DFT results

1. V₂Se₃Te (space group P3m1): PBE+D3(BJ) volume 20 Å³/atom
2. Sr₂HfZrO₆ (space group I4/m): MACE-MPA-0 (machine-learned potential) volume 14 Å³/atom
3. B₈N₇P (space group Fmm2): rev-vdW-DF2 volume 10 Å³/atom
4. Cd₂GeSiO₆ (space group R3), +1.6% uniaxial strain along [0001]: DFT (PBEsol) volume 11 Å³/atom
5. SnSi₇ (space group P3m1), +2% biaxial strain in the (0001) plane: GFN1-xTB (tight binding) volume 24 Å³/atom
6. zinc-blende magnesium telluride: PBE+D3 volume 34 Å³/atom [experiment: MgTe (P63mc): volume = 32.42 Å³/atom (diffraction)]
7. FeSe (space group Cmme): rev-vdW-DF2 volume 18 Å³/atom [experiment: FeSe (P4/nmm): volume = 19.68 Å³/atom (293 K, diffraction)]
8. WMoSe2Te2 (space group P-6m2), +1.2% biaxial strain in the (0001) plane: rev-vdW-DF2 volume 23 Å³/atom
9. PbBi₂SnO₆ (space group R3): DFT (LDA) volume 15 Å³/atom
10. zirconium titanate (ZrTiO₄) (space group Cmmm), -1.5% uniaxial strain along [001]: MACE-MPA-0 (machine-learned potential) volume 12 Å³/atom
11. WMo₃S₈ (space group Pmm2): PET-OMAD-S+D3(BJ) (machine-learned potential) volume 16 Å³/atom
12. zinc-blende indium monoarsenide (space group F4̄3m), +0.75% uniaxial strain along [111]: DFT (PBE) volume 30 Å³/atom [experiment: unstrained InAs (F-43m): volume = 27.79 Å³/atom (diffraction)]
13. AsSbSTe₂ (space group R3m): optB88-vdW volume 29 Å³/atom
14. Mo3NbS4Se4 (space group P3m1): PBE+D3(BJ) volume 19 Å³/atom
15. bismuth iron oxide (BiFeO₃) (space group R3c), +2% biaxial strain in the (10-10) plane: DFT (LDA) volume 11 Å³/atom [experiment: unstrained BiFeO3 (R3c): volume = 12.40 Å³/atom (10 K, diffraction)]
16. Mg2Pt2TlHgSi2 (space group P3m1): DFT (PBE) volume 21 Å³/atom
17. WMoN₂ (space group P3m1), at 2 GPa: DFT (PBEsol) volume 10 Å³/atom
18. Mg₃O₂S (space group P3̄m1): revTPSS volume 12 Å³/atom
19. TiVGe₂ (space group Pmm2): DFT (PBE) volume 15 Å³/atom
20. MgSnAs₂ (space group R3m), -3% uniaxial strain along [0001]: DFT (PBEsol) volume 27 Å³/atom
21. InGaAlN₃ (space group Cm): DFT (PBE) volume 13 Å³/atom
22. Pb2ZrTiO6 (space group P4mm): DFT (PBE) volume 14 Å³/atom
23. Cs2HgCl4 (space group P21), -0.8% biaxial strain in the (010) plane: PBEsol+D3(BJ) (remark: doubtful: it relaxed to a cell whose proportions differ from the given one's by over 8%) volume 31 Å³/atom [experiment: unstrained Cs2HgCl4 (Pnma): volume = 35.14 Å³/atom (diffraction)]
24. delta-MoN (space group P63mc): DFT (r2SCAN) volume 10 Å³/atom [experiment: volume = 10.01 Å³/atom (diffraction)]